First-principles data

crystal, space group, system, experiment, theory, remark, result
V2NbMoO8, Cmmm, -, -, PBE, -, density of states within about 0.4 eV of the Fermi level 0.503 states/eV per atom; spin polarisation near the Fermi level 58.09 %; largest spin moment on one atom 1.408 μB
Ta5MoN6, Pmm2, -, -, PET-OMAD-S (machine-learned potential), -, lowest optical phonon at the zone centre (negative if imaginary) 117.2 cm⁻¹
CSi4, Cm, -, -, PBE, -, formation energy 0.1 eV per atom
ordered Ga0.5Al0.5N, Pmn2_1, (100) in-plane biaxial strain of +1.5%, -, MACE-MPA-0 (machine-learned potential), -, volume 11 Å³ per atom
AgCuSe, Cmcm, at 20 GPa, -, HSE06, -, calculated band gap 0.0 eV
Sb2Te3, R-3m, +1% biaxial strain in the (0001) plane, -, PBEsol+D3, -, "energy relative to the unstrained cell 1.310 meV/atom; mean in-plane stress, positive in tension 0.756 GPa"
B2 NiMn, Pm-3m, -, -, PET-OMat-S (machine-learned potential), -, shear modulus (Hill average) 49.28 GPa; Young's modulus (Hill average) 134.2 GPa; elastic constant C11 184.1 GPa; elastic constant C12 151.1 GPa; elastic constant C44 98.37 GPa; Poisson's ratio (Hill average) 0.362
NbTaCN, P4/mmm, "biaxially strained by +2.4% in the (001) plane, cell otherwise fixed", -, MACE-MPA-0 (machine-learned potential), -, "energy relative to the unstrained cell 32.01 meV/atom; mean in-plane stress, positive in tension 17.77 GPa"
RbGe2AsBr2, P-6m2, -, -, PET-OMat-S (machine-learned potential), -, formation energy -0.6 eV per atom
NbTa2CN2, Pm, -, -, PBE, -, shortest distance from N to its first shell of neighbours 2.041 Å; longest distance from N to its first shell of neighbours 2.205 Å
TaScLa2, Pmm2, -, -, MACE-MPA-0 (machine-learned potential), -, lowest optical phonon at the zone centre (negative if imaginary) 25.46 cm⁻¹
MoTaCN, P3m1, -, -, LDA, -, formation energy -0.7 eV per atom
ordered Si1.5Ge0.5C, P3m1, -, -, PBE, -, formation energy 0.2 eV per atom
Ti3Ta2NbC6, P3m1, -, -, PET-MAD-S 1.6 (machine-learned potential), -, lowest optical phonon at the zone centre (negative if imaginary) 83.17 cm⁻¹
CuAu-ordered In0.5Ga0.5Sb, -, (001) in-plane biaxial strain of -0.5%, -, LDA, -, "energy relative to the unstrained cell 0.492 meV/atom; mean in-plane stress, positive in tension -0.379 GPa"
ordered InP0.5Sb0.5, R3m, -, -, PET-OMat-S (machine-learned potential), -, volume 31 Å³ per atom
InGaSSe, -, sheet, -, r2SCAN, -, electron affinity 4.5 eV
CuPt-ordered GaP0.5As0.5, R3m, (0001) in-plane biaxial strain of +1.5%, -, PBE, -, lattice constant a 4.037 Å; lattice constant c 19.37 Å; density 4.469 g/cm³; mean distance to the nearest neighbour 2.425 Å; shortest distance from P to its first shell of neighbours 2.387 Å; longest distance from P to its first shell of neighbours 2.446 Å
Ni2GeSi, Pmc21, -1.5% biaxial strain in the (001) plane, -, LDA, -, "density of states within about 0.2 eV of the Fermi level 0.261 states/eV per atom; energy relative to the unstrained cell 3.731 meV/atom; mean in-plane stress, positive in tension -2.938 GPa"
BPO4, P1, (001) in-plane biaxial strain of -3%, -, PBE+D3(BJ), -, calculated band gap 5.4 eV
Co3Hf3GeSi2, P-6, -, -, WC, -, density of states within about 0.2 eV of the Fermi level 0.671 states/eV per atom; spin polarisation near the Fermi level 0.29 %; largest spin moment on one atom 0.053 μB
ordered Y3Sc0.5Al0.5N4, C2/m, -, -, r2SCAN, doubtful: it includes the strain energy of another functional's geometry, formation energy -1.8 eV per atom
Li2AuSb, F-43m, -, -, r2SCAN, -, density of states within about 0.2 eV of the Fermi level 0.047 states/eV per atom
W3TaC2, P6_3/mmc, -, -, PBEsol, -, density of states within about 0.4 eV of the Fermi level 0.663 states/eV per atom
SnLi4CO6, C2, at a pressure of 16 GPa, -, PBEsol, -, volume 9 Å³ per atom
ordered Ga0.5Al0.5Sb, Cm, "Cm chemical order, 39% hetero-pairs", -, PBE, -, volume 30 Å³ per atom
ordered In0.5Al0.5N, P3m1, "biaxially strained by +1.5% in the (0001) plane, cell otherwise fixed", "In0.5Al0.5N (alloy, wurtzite, P63mc): optical gap 2.56 eV (film, sputtered on sapphire, degenerate n-type 10^20-10^21 cm-3, Burstein-Moss shifted)", r²SCAN+D3(BJ), -, calculated smallest direct gap 1.369 eV
Mn3PrC2, P6/mmm, -, -, PET-OMat-S (machine-learned potential), -, bulk modulus 197 GPa
InSbSe2Te, -, 2D slab, -, PBEsol, -, lowest optical phonon at the zone centre (negative if imaginary) 23.37 cm⁻¹
TiV2MoN4, P-3m1, P-3m1 order with 9% unlike pairs, -, PBEsol, -, formation energy -1.2 eV per atom
ordered Hf0.5Zr0.5O2, Pc, +1% strain applied along the [001] axis, -, PBE, -, longest distance from Hf to its first shell of neighbours 2.302 Å; mean transverse strain -0.202 %
beta-Si3N4, P6_3/m, starting from the P63/m structure, "volume 10.39 Å³/atom (150 K, diffraction)", PET-MAD-S 1.6+D3(BJ) (machine-learned potential), -, volume 10 Å³ per atom